Computed values

BLYP gives seligmannite CuPbAsS3 a lattice parameter a of 7.836 angstrom, a b-axis lattice constant of 8.655 angstrom and a lattice constant c of 9.537 angstrom. Experimentally, it has a = 7.634 Å (X-ray back-reflection, on the paper's own axes). PBE predicts that tetragonal AuHf2 (space group I4/mmm, tetragonal) has a lattice parameter a of 3.248 angstrom and a lattice constant c of 11.715 angstrom. When it is measured, a = 3.231, c = 11.606 Å (diffraction).